[DFT-r2SCAN] Cu7O4(AsO4)F4 (space group Fdd2): elastic shear modulus = 39 GPa, E-modulus = 107 GPa
[r2SCAN+U] Co3(AsO4)2 (space group Cmce): elastic shear modulus = 61 GPa, E-modulus = 159 GPa
[DFT-r2SCAN] ThFeAsN (space group P4/nmm): elastic shear modulus = 50 GPa, E-modulus = 126 GPa
[DFT-r2SCAN] Ba2La2MgIr2O12 (space group R-3): elastic shear modulus = 56 GPa, E-modulus = 143 GPa
[r2SCAN+U] Cu3Co9O16 (space group P-4m2): elastic shear modulus = 86 GPa, E-modulus = 229 GPa
[DFT-r2SCAN] BN (space group P63/mmc): elastic shear modulus = 92 GPa, E-modulus = 224 GPa [observed: Young's modulus 33.9 GPa (hexagonal, ceramic, 297 K, hot-pressed, 97% BN, perpendicular to molding pressure); BN (cubic, F-43m): shear modulus 409 GPa (isotropic average)]
[DFT-r2SCAN] NaLa2Os3O11 (space group Pn-3): elastic shear modulus = 46 GPa, E-modulus = 125 GPa
[DFT-PBEsol] Sb2Te3 (space group R-3m): elastic shear modulus = 24 GPa, E-modulus = 60 GPa [observed: shear modulus 18 GPa (polycrystal, 300 K, resonant ultrasound), Young's modulus 45 GPa (polycrystal, 300 K, resonant ultrasound)]
[DFT-PBEsol] Ti15Mo6Al7 (space group R-3): elastic shear modulus = 48.7 GPa, E-modulus = 132 GPa
[DFT-r2SCAN] ZrNb3C4 (space group R-3m): elastic shear modulus = 205 GPa, E-modulus = 498 GPa
[r2SCAN+U] Ni2CrGeO6 (space group P1): elastic shear modulus = 102 GPa, E-modulus = 262 GPa
[DFT-r2SCAN] Zr2TiN2 (space group C2/m): elastic shear modulus = 123 GPa, E-modulus = 306 GPa
[DFT-r2SCAN] Rh2O3(II)-type aluminum(III) oxide: elastic shear modulus = 164 GPa, E-modulus = 406 GPa [observed: Al2O3 (corundum, R-3c): Young's modulus 400 GPa; Al2O3 (phase not stated): shear modulus 162 GPa (ceramic, high purity)]
[DFT-r2SCAN] V2NiH6 (space group P21/m): elastic shear modulus = 54 GPa, E-modulus = 137 GPa
[r2SCAN+U+rVV10] FeTa3O6F6 (space group R3m): elastic shear modulus = 53 GPa, E-modulus = 129 GPa
[r2SCAN+rVV10] Pb3Sn2GeTe6 (space group P-3m1): elastic shear modulus = 31.4 GPa, E-modulus = 77 GPa
[r2SCAN+rVV10] Cd4TeSe3 (space group R3m): elastic shear modulus = 14 GPa, E-modulus = 39 GPa
[r2SCAN+U] CuSO4·H2O (space group P-1): elastic shear modulus = 22 GPa, E-modulus = 57 GPa
[DFT-r2SCAN] CaC2 (space group P-1): elastic shear modulus = 34 GPa, E-modulus = 88 GPa
[DFT-r2SCAN] Cs2MgGe4 (space group F-43m): elastic shear modulus = 16 GPa, E-modulus = 41 GPa
[DFT-r2SCAN] YCo2NiZn2 (space group Cmmm): elastic shear modulus = 62 GPa, E-modulus = 157 GPa
[DFT-r2SCAN] Ca7Ni13 (space group P-6m2): elastic shear modulus = 39 GPa, E-modulus = 103 GPa
[DFT-r2SCAN] Y2Co2Pd (space group I4/mmm): elastic shear modulus = 24 GPa, E-modulus = 66 GPa
[r2SCAN+rVV10] LaTh2 (space group P-3m1): elastic shear modulus = 31 GPa, E-modulus = 74.5 GPa